{"compound": "ScIn2AlO6", "space_group": "P-6m2", "method": "MACE-MPA-0+D3(BJ) (machine-learned potential)", "volume [Å³/atom]": 12.1}
{"compound": "C54 TiSi₂", "system": "ε_[100] = -0.75%, uniaxial", "method": "DFT (PBE)", "longest distance from Ti to its first shell of neighbours [Å]": 2.789, "mean transverse strain [%]": 0.112}
{"compound": "cubic CsPbBr3", "space_group": "Pm-3m", "method": "DFT (PBEsol)", "hole mass (harmonic mean over directions) [m_e]": 0.135, "shear modulus (Hill average) [GPa]": 8.71, "Young's modulus (Hill average) [GPa]": 23.00, "elastic constant C11 [GPa]": 51.25, "elastic constant C12 [GPa]": 6.47, "experiment": "CsPbBr3 (Pnma): hole mass = 0.26 m_e (angle-resolved photoelectron spectroscopy), Young's modulus = 15.8 GPa"}
{"compound": "cubic NiS", "space_group": "Fm3̄m, no. 225", "method": "DFT-LDA", "elastic constant C33 [GPa]": 214.9, "elastic constant C44 [GPa]": 91.63, "Poisson's ratio (Hill average)": 0.348, "longitudinal speed of sound in a polycrystal [km/s]": 6.319, "transverse speed of sound in a polycrystal [km/s]": 3.048, "elastic Debye temperature [K]": 443.3, "experiment": "NiS (phase not stated): Debye temperature = 287 K (calorimetric, from heat capacity near 40 K, apparently counted per formula unit rather than per atom)"}
{"compound": "IrP3", "space_group": "Im-3", "system": "on the lattice of IrAs3", "method": "r2SCAN meta-GGA", "shear modulus (Hill average) [GPa]": 93.55, "Young's modulus (Hill average) [GPa]": 196.4, "elastic constant C11 [GPa]": 199.3, "elastic constant C12 [GPa]": 9.35, "elastic constant C44 [GPa]": 92.61}
{"compound": "MgCo3O4", "space_group": "Cm", "method": "DFT (PBE)", "density [g/cm³]": 4.618, "mean distance to the nearest neighbour [Å]": 1.969, "lattice constant a [Å]": 11.84, "lattice constant b [Å]": 3.260, "lattice constant c [Å]": 5.611, "β of the conventional cell [°]": 118.3}
{"compound": "InGaAlP3", "space_group": "P3m1", "method": "GW (G0W0@PBE)", "computed band gap [eV]": 1.63}
{"compound": "SnGe3", "space_group": "P-4m2", "method": "GFN1-xTB (tight binding)", "volume [Å³/atom]": 26.1}
{"compound": "orthorhombic HgZn₃Se₂Te₂", "space_group": "Pmm2, no. 25", "system": "ε_[100] = +0.5%, uniaxial", "method": "DFT (PBEsol)", "remark": "without LO-TO splitting", "highest zone-center phonon frequency [cm-1]": 209}
{"compound": "alpha-CaH₂", "method": "PBE+D3(BJ)", "computed smallest direct gap [eV]": 3.715}
{"compound": "YGa2N3", "space_group": "P-3m1", "method": "r2SCAN+rVV10", "shear modulus (Hill average) [GPa]": 91.33, "Young's modulus (Hill average) [GPa]": 238.4, "elastic constant C11 [GPa]": 365.4, "elastic constant C12 [GPa]": 143.6, "elastic constant C13 [GPa]": 98.00}
{"compound": "kyanite (Al₂SiO₅)", "system": "ε_[001] = -1.5%, uniaxial", "method": "DFT (PBEsol)", "volume [Å³/atom]": 9.2, "experiment": "unstrained Al2SiO5 (P-1): volume = 9.17 Å³/atom (298 K, diffraction)"}
{"compound": "EuRu2GaAs", "space_group": "I4mm", "method": "DFT (PBE)", "computed band gap [eV]": 0.00}
{"compound": "monoclinic In₂GaAlN₄", "space_group": "Cm, no. 8", "system": "ε_[100] = +0.75%, uniaxial", "method": "DFT (PBEsol)", "longest distance from Al to its first shell of neighbours [Å]": 1.978, "mean transverse strain [%]": -0.185}
{"compound": "rhombohedral SnTiC₂", "space_group": "R3̄m, no. 166", "system": "under 1.5 GPa", "method": "WC", "density of states within about 0.2 eV of the Fermi level [states/eV per atom]": 0.211, "mean Fermi velocity [10⁵ m/s]": 5.118}
{"compound": "orthorhombic HfGeO₄", "space_group": "Pmn2₁, no. 31", "method": "AM05", "remark": "doubtful: it includes the strain energy of another functional's geometry", "formation energy [eV/atom]": -2.51}
{"compound": "L12 Fe₃Pt", "system": "+1.2% (001) biaxial strain", "method": "WC", "density of states within about 0.2 eV of the Fermi level [states/eV per atom]": 1.088, "mean Fermi velocity [10⁵ m/s]": 3.218, "spin polarisation near the Fermi level [%]": -53.41, "largest spin moment on one atom [μB]": 2.729, "experiment": "unstrained Fe3Pt (Cu3Au type, Pm-3m): ordered moment = 2.7 μB (for Fe, 4.2 K, atomically ordered)"}
{"compound": "Sr2MnFeO6", "space_group": "P4/mmm", "method": "DFT (PBEsol)", "net magnetic moment [μB/atom]": 0.67}
{"compound": "tetragonal Li₄AsH", "space_group": "I4₁/a, no. 88", "method": "WC", "volume [Å³/atom]": 15.0}
{"compound": "trigonal Mg₂BeZn₃Te₆", "space_group": "P3m1, no. 156", "method": "DFT (PBEsol)", "volume [Å³/atom]": 28.7}
{"compound": "Ti2Nb2CN3", "space_group": "Pmmm", "system": "+0.5% uniaxial strain along [010]", "method": "DFT (PBEsol)", "lattice constant a [Å]": 3.053, "lattice constant b [Å]": 4.334, "lattice constant c [Å]": 6.132, "density [g/cm³]": 6.867, "mean distance to the nearest neighbour [Å]": 2.152, "shortest distance from C to its first shell of neighbours [Å]": 2.134}
{"compound": "monoclinic ordered WS₁.₂Se₀.₈", "space_group": "Cm, no. 8", "system": "-2.4% (001) biaxial strain", "method": "DFT-LDA", "remark": "doubtful", "mean electron effective mass [m_e]": 0.53}
{"compound": "rhombohedral La₂Au₄AgGa", "space_group": "R3̄m, no. 166", "method": "LDA (VWN)", "density of states within about 0.2 eV of the Fermi level [states/eV per atom]": 0.521}
{"compound": "monoclinic GaB₅P₆", "space_group": "Cm, no. 8", "system": "under biaxial strain of +1.5% in the (001) plane, other dimensions fixed", "method": "GFN1-xTB (tight binding)", "energy relative to the unstrained cell [meV/atom]": 6.337, "mean in-plane stress, positive in tension [GPa]": 4.782}